Calculated properties

* HfRu$_2$Ti [P4/mmm, #123]: DFT (PBEsol) electrical resistivity at 300 K 5.9 micro-ohm cm
* BiLaNa$_2$S$_3$Te [Pm, #6], uniaxial strain ∥ [001]: +1%: DFT (PBEsol) (remark: without LO-TO splitting) highest optical phonon frequency at Γ 242 cm-1
* Ge$_2$Ni$_6$Si [P$\bar{6}$2m, #189]: r2SCAN meta-GGA mean density of states in a window of roughly ±0.2 eV centred on E$_F$ 0.297 states/eV per atom
* AgHgInS$_3$ [Cm, #8]: HSE06 hybrid DFT calculated direct gap E$_g$,dir 0.845 eV
* Ca3SbBr3 [Pm-3m]: r2SCAN meta-GGA average volume per atom 32.4 A^3/atom
* cubic perovskite Cl$_3$CsMg, P = 1 GPa: DFT (PBEsol) average volume per atom 24.8 A^3/atom
* BaCu$_2$GeS$_4$ [P3$_1$21, #152]: DFT-LDA calculated direct gap E$_g$,dir 0.987 eV; vs experimental value: band gap = 2.49 eV (UV-vis diffuse reflectance)
* TiCu2Ir [Pmm2]: MACE-MPA-0 (machine-learned potential) (remark: without LO-TO splitting) highest optical phonon frequency at Γ 239 cm-1
* Cu$_2$HgSe$_2$SnTe$_2$ [Fmm2, #42], uniaxial strain ∥ [010]: -1%: HSE06 hybrid DFT (remark: doubtful) calculated band gap 0.23 eV
* Cs$_2$SSe$_4$TeV$_2$ [P1, #1]: DFT (PBEsol) lowest zone-center optical phonon frequency (negative if imaginary) 32.31 cm-1
* GaNaS$_2$ [P$\bar{3}$m1, #164]: WC compression modulus 58 GPa
* Br$_6$NaRbTe [P312, #149]: PET-MAD-S 1.6 (machine-learned potential) Voigt–Reuss–Hill shear modulus 3.19 GPa, polycrystalline Young's modulus (Hill) 8.59 GPa, c$_{11}$ 17.56 GPa, c$_{12}$ 9.99 GPa, c$_{13}$ 7.47 GPa, c$_{33}$ 8.33 GPa
* HfO$_6$Ti$_2$ [C2, #5]: DFT (PBEsol) static ε$_r$ 39.6
* AgAuC$_2$Ir$_2$Lu$_4$ [I4/mmm, #139], shear strain of +3.38% between the [100] and [001] directions: DFT (PBEsol) lowest zone-center optical phonon frequency (negative if imaginary) -35.55 cm-1
* PtTi$_2$V$_2$ [I4/mmm, #139]: DFT (PBEsol) c$_{33}$ 282.2 GPa, c$_{44}$ 57.65 GPa, free-carrier plasma energy averaged over all directions 4.159 eV, unscreened plasma energy in the basal plane 4.648 eV, Drude plasma energy ħω_p along the c axis 2.948 eV, ρ$_{0λ}$ averaged over transport directions 9.273 10⁻¹⁶ Ω m²
* AuSTe$_2$ [Cm, #8]: DFT (PBEsol) mean density of states in a window of roughly ±0.2 eV centred on E$_F$ 0.387 states/eV per atom, mean magnitude of the group velocity on the Fermi surface 6.033 10⁵ m/s, Voigt–Reuss–Hill shear modulus 11.99 GPa, polycrystalline Young's modulus (Hill) 32.76 GPa, free-carrier plasma energy averaged over all directions 4.287 eV, ρ$_{0λ}$ averaged over transport directions 19.69 10⁻¹⁶ Ω m²
* BaCO$_3$ [Imm2, #44]: B3PW91 calculated band gap 6.37 eV
* PtS$_2$SeSnTe [C2/m, #12], uniaxial strain ∥ [010]: +2.4%: HSE06+D3(BJ) calculated direct gap E$_g$,dir 0.969 eV
* C$_5$Si$_2$VW$_2$ [P3m1, #156]: optB88-vdW mean density of states in a window of roughly ±0.2 eV centred on E$_F$ 0.380 states/eV per atom
* PtTa$_7$ [I4/mmm, #139], uniaxial strain ∥ [100]: -1%: BLYP average volume per atom 18.3 A^3/atom
* AlNbO$_4$ [P2/c, #13]: PET-OMAD-S (machine-learned potential) Debye temperature from elastic constants 619.1 K
* SrCa5O6 [C2/m], -0.5% biaxial strain in the (001) plane: r2SCAN meta-GGA calculated direct gap E$_g$,dir 4.343 eV
* Al$_4$As$_3$In$_2$P$_3$ [P3m1, #156], biaxial ε$_∥$ = -1%, (0001) plane: PBE0 calculated band gap 2.00 eV
* Cu$_2$SnZr [P6$_3$/mmc, #194]: r2SCAN meta-GGA mean density of states in a window of roughly ±0.2 eV centred on E$_F$ 0.203 states/eV per atom